Calculated properties

Within PBE+D3(BJ), Nb4S5Se3 (space group P3m1, #156) (ε_biax = +1% in the (0001) plane) (remark: doubtful) is found to have a mean density of states in a window of roughly ±0.4 eV centred on EF of 0.700 states/eV per atom.

Within PBEsol+D3(BJ), CdTe5 (space group Pmna, #53) is found to have a mean density of states in a window of roughly ±0.4 eV centred on EF of 0.510 states/eV per atom.

Ni8GeSi7 (space group Cm, #8) (ε_biax = +1.6% in the (001) plane) was studied in BLYP, where its mean density of states in a window of roughly ±0.4 eV centred on EF equals 0.312 states/eV per atom.

Ti3HfSi4 (space group Pm, #6) was studied in GGA-PBEsol, where its mean density of states in a window of roughly ±0.4 eV centred on EF equals 0.363 states/eV per atom.

Nb2CN (space group R-3m, #166) was studied in WC, where its mean density of states in a window of roughly ±0.4 eV centred on EF equals 0.321 states/eV per atom.

AuInI4 (space group P-3m1) was studied in PBE+D3(BJ), where its mean density of states in a window of roughly ±0.4 eV centred on EF equals 0.810 states/eV per atom.

Pb4C3Ge (space group P63mc, #186) was studied in LDA, where its mean density of states in a window of roughly ±0.4 eV centred on EF equals 0.182 states/eV per atom.

LaFe4P12 (space group Im-3) (-2.4% uniaxial strain along [111], other dimensions held) was studied in RPBE, where its mean density of states in a window of roughly ±0.4 eV centred on EF equals 0.297 states/eV per atom.

Experimentally, HfN (Fm-3m) has a shear modulus of 174 GPa (rock salt), a Young's modulus of 498 GPa (rock salt, orientation average from single-crystal elastic constants), a C11 of 679 GPa (rock salt) and a C12 of 119 GPa (295 K, neutron scattering). Within optB86b-vdW, δ-HfN is found to have a mean density of states in a window of roughly ±0.4 eV centred on EF of 0.292 states/eV per atom, a G_VRH of 164.2 GPa, an E_VRH of 412.8 GPa, a c11 of 498.2 GPa, a c12 of 247.2 GPa and a c13 of 107.2 GPa.

Pt2SSe3 (space group Pm, #6) was studied in LDA (remark: doubtful), where its mean density of states in a window of roughly ±0.4 eV centred on EF equals 0.234 states/eV per atom.

Within GGA-PBE, MoW2Nb (space group Pm, #6) is found to have a mean density of states in a window of roughly ±0.4 eV centred on EF of 0.448 states/eV per atom.

Within SCAN, hexagonal Mg2Ni (space group P6222) is found to have a mean density of states in a window of roughly ±0.4 eV centred on EF of 0.467 states/eV per atom.

Si7C9 (space group Pmm2) (at 1.5 GPa) was studied in r²SCAN+rVV10, where its mean density of states in a window of roughly ±0.4 eV centred on EF equals 0.049 states/eV per atom.

Within GGA-PBEsol, FeCr5Se3Te3 (space group P3m1, #156) ((0001)-plane biaxial strain: -1.5%, cell clamped out of plane) is found to have a mean density of states in a window of roughly ±0.4 eV centred on EF of 0.747 states/eV per atom, a degree of spin polarisation around EF of 17.97 %, a largest single-site spin moment (m_max) of 3.079 μB, an E(ε) − E(0) of 4.326 meV per atom and a mean biaxial stress (tension positive) of -2.421 GPa.

Within GGA-PBE, ZnFeSSe (space group Cm, #8) ((001)-plane biaxial strain: +2.4%, cell clamped out of plane) (remark: doubtful) is found to have a mean density of states in a window of roughly ±0.4 eV centred on EF of 0.695 states/eV per atom.

When unstrained SnMn3N (Pm-3m) is measured, the ordered moment is 2.5 μB (powder, for Mn, 250 K, neutron diffraction). SnMn3N (space group R-3m, #166) (ε_biax = +0.8% in the (0001) plane) was studied in optB88-vdW, where its mean density of states in a window of roughly ±0.4 eV centred on EF equals 0.741 states/eV per atom and its largest single-site spin moment (m_max) equals 2.555 μB.

Ti2GeSi3 (space group C222, #21) was studied in LAK, where its mean density of states in a window of roughly ±0.4 eV centred on EF equals 0.336 states/eV per atom.

Pt2FeMn (space group Pmmm, #47) was studied in PW91, where its mean density of states in a window of roughly ±0.4 eV centred on EF equals 0.611 states/eV per atom and its largest single-site spin moment (m_max) equals 3.831 μB.

CsKWF6 (space group I-4m2) was studied in WC (remark: doubtful), where its mean density of states in a window of roughly ±0.4 eV centred on EF equals 0.851 states/eV per atom.

Ti3ZrSi8 (space group Amm2, #38) was studied in GGA-PBE, where its mean density of states in a window of roughly ±0.4 eV centred on EF equals 0.290 states/eV per atom.

Within LDA, ReTaS4 (space group P-3m1, #164) (pressurized to 6 GPa) is found to have a mean density of states in a window of roughly ±0.4 eV centred on EF of 0.701 states/eV per atom.

Within rev-vdW-DF2, Ga4Ag4SSe7 (space group P3m1, #156) (pressurized to 2 GPa) is found to have a mean density of states in a window of roughly ±0.4 eV centred on EF of 0.523 states/eV per atom.

AlPN2 (space group P3m1) (on the lattice of AlBN2) was studied in rev-vdW-DF2, where its mean density of states in a window of roughly ±0.4 eV centred on EF equals 0.185 states/eV per atom.

Within GGA-PBE, NbHf3Se8 (space group Pm-3m, #221) (pressurized to 4.5 GPa) (remark: doubtful: the average over energy may be far from the value at the Fermi level itself, and can even change the other way) is found to have a mean density of states in a window of roughly ±0.4 eV centred on EF of 0.573 states/eV per atom.

Within BLYP, HfZr2Ti3N6 (space group C2/m) (-0.5% biaxial strain in the (001) plane) is found to have a mean density of states in a window of roughly ±0.4 eV centred on EF of 0.436 states/eV per atom.

HfSi5C4Ge2 (space group Pmm2, #25) (ε_biax = -0.8% in the (100) plane) was studied in GGA-PBE, where its mean density of states in a window of roughly ±0.4 eV centred on EF equals 0.181 states/eV per atom, its E(ε) − E(0) equals 1.795 meV per atom and its mean biaxial stress (tension positive) equals -2.336 GPa.

Within revPBE, MgFeO2 (space group C2/m, #12) (remark: not the ground state; doubtful) is found to have a mean density of states in a window of roughly ±0.4 eV centred on EF of 0.565 states/eV per atom.

Within GGA-PBE, Mo3NbN4 (space group P-6m2, #187) (remark: doubtful: the average over energy may be far from the value at the Fermi level itself, and can even change the other way) is found to have a mean density of states in a window of roughly ±0.4 eV centred on EF of 0.457 states/eV per atom.

Within GGA-PBEsol, VHfO4 (space group Pc, #7) (ε_biax = -2% in the (001) plane) is found to have a mean density of states in a window of roughly ±0.4 eV centred on EF of 0.352 states/eV per atom, a degree of spin polarisation around EF of 94.70 %, a largest single-site spin moment (m_max) of 0.975 μB, an E(ε) − E(0) of 10.23 meV per atom and a mean biaxial stress (tension positive) of -7.723 GPa.

In6PAs2Sb3 (space group Cm, #8) (ε_biax = -1% in the (100) plane) was studied in r²SCAN+rVV10, where its mean density of states in a window of roughly ±0.4 eV centred on EF equals 0.387 states/eV per atom.

Within rev-vdW-DF2, Ga3B3N5As (space group P3m1) (+1.5% biaxial strain in the (0001) plane, other dimensions held) is found to have a mean density of states in a window of roughly ±0.4 eV centred on EF of 0.124 states/eV per atom, an E(ε) − E(0) of 5.693 meV per atom and a mean biaxial stress (tension positive) of 6.105 GPa.

WMo2N3 (space group P-6m2) was studied in SCAN, where its mean density of states in a window of roughly ±0.4 eV centred on EF equals 0.446 states/eV per atom.